DFT results

Task: estimate the DFT (r2SCAN) result for PdAg3 (space group Pm-3m, no. 221) (remark: doubtful: it includes the strain energy of another functional's geometry).
Answer: formation energy from the elements -0.06 eV/atom

Task: estimate the PET-OMat-S+D3(BJ) (machine-learned potential) result for zincblende zinc selenide (+2% biaxial strain in (111), no Poisson relaxation) (remark: without LO-TO splitting).
Answer: highest phonon wavenumber at q = 0 (without LO–TO splitting) 198 cm^-1
When unstrained ZnSe (zinc blende, F-43m) is measured, the highest zone-centre phonon is 205 cm⁻¹ (powder, 300 K, Raman scattering).

Q: What does DFT (PBEsol) give for ordered In0.5Ga0.5N (space group R-3m, no. 166)?
A: The V/N is 11.0 A^3/atom.

Task: estimate the DFT (r2SCAN) result for δ′-niobium nitride.
Answer: ρλ figure of merit for basal-plane transport 28.88 10⁻¹⁶ Ω m² and ρ × λ parallel to the c axis 19.95 10⁻¹⁶ Ω m²

Q: What does DFT (PBEsol) give for chalcopyrite magnesium germanium phosphide (remark: without LO-TO splitting)?
A: The highest phonon wavenumber at q = 0 (without LO–TO splitting) is 381 cm^-1.

Task: estimate the AM05 result for tetragonal rutile tin dioxide (uniaxially strained by -1% along [001]).
Answer: lowest optical phonon frequency at Γ (imaginary shown as negative) 45.57 cm^-1

Task: estimate the DFT (PBEsol) result for ordered Cd0.5Zn0.5S (space group P-4m2, no. 115).
Answer: mass density 4.584 g/cm^3, average distance from each atom to its closest neighbor 2.384 angstrom, unit-cell edge length a 3.934 angstrom, lattice parameter c 5.662 angstrom and mean distance between the sulfur site and the 4 closest atoms 2.426 angstrom

Task: estimate the PET-OMat-S (machine-learned potential) result for rocksalt zirconium nitride (space group Fm-3m, no. 225) (remark: without LO-TO splitting).
Answer: highest phonon wavenumber at q = 0 (without LO–TO splitting) 462 cm^-1

Task: estimate the DFT (PBE) result for alpha-alane (aluminum hydride).
Answer: V/N 8.9 A^3/atom
When AlH3 (Pnnm) is measured, the volume is 9.52 Å³/atom (293 K, diffraction).

Task: estimate the DFT (r2SCAN) result for RuAgPt2 (space group P3m1) (remark: without LO-TO splitting).
Answer: highest phonon wavenumber at q = 0 (without LO–TO splitting) 214 cm^-1

Task: estimate the WC result for ordered In0.5Al0.5Sb (space group P-4m2, no. 115) (-2.25% equibiaxial strain in (001)).
Answer: calculated minimum direct band gap 0.501 eV

Task: estimate the DFT (PBEsol) result for RhAl (space group P3m1).
Answer: mass density 7.571 g/cm^3, average distance from each atom to its closest neighbor 2.478 angstrom, unit-cell edge length a 2.808 angstrom, lattice parameter c 8.347 angstrom and mean distance between the rhodium site and the 12 closest atoms 2.719 angstrom
In experiments on RhAl (Pm-3m), the density is 8.1 g/cm³ (X-ray).

Task: estimate the PW91 result for nickel monoaluminide (space group P4/mmm, no. 123) (cell parameters taken from TiAl).
Answer: DOS near EF (about ±0.2 eV) 0.659 states/eV per atom, Fermi-surface average of vF 4.585 10⁵ m/s and max. atomic spin moment ms 0.000 Bohr magnetons

Task: estimate the HSE06@PBE result for potassium lutetium sulfide (space group R-3m, no. 166).
Answer: calculated minimum direct band gap 4.256 eV

Task: estimate the PBEsol on HSE06 bands + SOC result for wurtzite boron nitride ([1-100]–[0001] shear strain: +1.5%).
Answer: orientation-averaged electron mobility at room temperature 2594 cm²/Vs and isotropically averaged hole mobility (T = 300 K) 536.3 cm²/Vs
Experimentally, BN (cubic, F-43m) has a hole mobility of 500 cm²/(V s) (300 K, p-type, acceptor concentration 5e18 cm-3). Experimentally, BN (zincblende, F-43m) has an electron mobility of 200 cm²/(V s) (n-type, highest achieved, donor density 6e16 cm-3).

Q: What does revPBE give for rubidium sulfide (space group Fm-3m, no. 225) (cell parameters taken from Rb2Se)?
A: The calculated bandgap energy is 2.01 eV.

Q: What does optB88-vdW give for face-centered cubic iridium (under 5 GPa pressure)?
A: The DOS near EF (about ±0.2 eV) is 0.936 states/eV per atom and the Fermi-surface average of vF is 7.791 10⁵ m/s.

Q: What does DFT (PBEsol) give for phi-In2Ag (+1% equibiaxial strain in (001))?
A: The ρ × λ parallel to the c axis is 9.465 10⁻¹⁶ Ω m² and the mean in-plane stress σ∥ (positive = tensile) is 1.152 GPa.

Task: estimate the DFT (PBE) result for Sr (space group Fm-3m).
Answer: elastic stiffness c11 19.98 GPa and elastic stiffness c12 24.03 GPa
When it is measured, the C11 is 14.7 GPa (single crystal, 298 K) and the C12 is 12.04 GPa (from measured phonon spectra).

Q: What does DFT (LDA) give for TlNaO2 (space group R-3m, no. 166) (under 1.5 GPa pressure)?
A: The me* is 0.22 mₑ.

Task: estimate the DFT (r2SCAN) result for ZnLa (space group Pm-3m, no. 221) (under 4 GPa pressure).
Answer: V/N 24.6 A^3/atom
In experiments on ZnLa (Pm-3m) at ambient pressure, the volume is 26.37 Å³/atom (diffraction).

Task: estimate the DFT (PBE) result for hexagonal lanthanum oxysulfide.
Answer: V/N 20.1 A^3/atom
In experiments on it, the volume is 19.70 Å³/atom (diffraction).

Q: What does DFT (PBEsol) give for Ga4SbAs3 (space group P-43m)?
A: The mass density is 5.382 g/cm^3, the average distance from each atom to its closest neighbor is 2.489 angstrom, the unit-cell edge length a is 5.779 angstrom, the average nearest-neighbor distance around Sb (CN = 4) is 2.586 angstrom and the average nearest-neighbor distance around As (CN = 4) is 2.475 angstrom.

Task: estimate the PBEsol on HSE06 bands + SOC result for CsAu (space group Pm-3m) (-0.5% biaxial strain in the (001) plane).
Answer: orientation-averaged electron mobility at room temperature 172.1 cm²/Vs, average in-plane electron mobility at room temperature (strain plane) 167.6 cm²/Vs, out-of-plane component of the electron mobility μn under in-plane strain (300 K) 181.2 cm²/Vs, isotropically averaged hole mobility (T = 300 K) 409.6 cm²/Vs, mean mobility of holes parallel to the strained plane at room temperature 411.7 cm²/Vs and component of the hole mobility tensor normal to the strained plane at room temperature 405.6 cm²/Vs